DFT results

Compound & Space group & Case & Functional & Remark & Result & experiment \\
\hline
rhombohedral CsClF2 & No. 166 & - & HSE06 & without LO-TO splitting & top zone-centre optical mode 478 cm-1 & - \\
GeO(SO4) & C2/c & element: O & r2SCAN, with a core hole & - & average O 1s binding energy (core-hole method) 529.73 eV; range of O 1s core-level binding energies across sites 1.81 eV & - \\
Ce2GeSi3 & P-6m2 & - & PBE & - & magnetization M 0.0 μB per atom & - \\
rhombohedral Al6B19O30N5 & No. 160 & - & r²SCAN & - & calculated band gap E_g 7.6 eV & - \\
cubic antiperovskite Na3HSe & - & - & r2SCAN+rVV10 & - & magnetization M 0.0 μB per atom & - \\
tetragonal NaPtZn & No. 129 & - & r²SCAN & - & cell volume per atom 20 Å³ per atom & - \\
cubic Mn3GeS4 & No. 221 & - & r²SCAN & - & m_e* 0.21 m₀ & - \\
rhombohedral Na3AlF6 & No. 146 & - & r2SCAN+rVV10 & without LO-TO splitting & top zone-centre optical mode 590 cm-1 & Na3AlF6 (P21/c): highest zone-centre phonon 608 cm⁻¹ (powder, 295 K, ATR infrared) \\
orthorhombic Ba2BiAs2 & No. 71 & - & PBE+D3 & - & formation enthalpy -0.9 eV atom⁻¹ & - \\
monoclinic TeO2 & No. 14 & - & r²SCAN & - & electron DOS mass 0.87 m₀; effective electron mass m_n* in the direction of lowest mass 0.38 m₀; electron effective mass in the heaviest direction 1.72 m₀; energy separation to the next conduction band at the CBM 0.51 eV; hole DOS mass 1.80 m₀; hole effective mass in the lightest direction 0.87 m₀ & - \\
Lu3InGe4O14 & R-3m & - & r²SCAN & - & magnetization M 0.0 μB per atom & - \\
trigonal YZnGa & No. 164 & - & r²SCAN & - & formation enthalpy -0.6 eV atom⁻¹ & - \\
tetragonal YbNiGeF & No. 129 & - & r²SCAN & - & D_calc 8.71 g/cm^3; atomization energy per atom 4.73 eV atom⁻¹; DOS at the Fermi level 0.50 per eV per atom & - \\
tetragonal Zn2GeSe4 & No. 121 & - & HSE06 with spin-orbit coupling where it matters & - & m_e* 0.38 m₀ & - \\
KNa(NO2)2 & C2/m & compare: mixture & LDA & - & V_LDA 14.31 Å³ per atom; E_form calculated within the LDA -1.172 eV atom⁻¹ & - \\
orthorhombic La3P2I & No. 71 & - & r2SCAN+rVV10 & - & energy above the convex hull of competing phases 55 meV per atom; DOS at the Fermi level 0.44 per eV per atom & - \\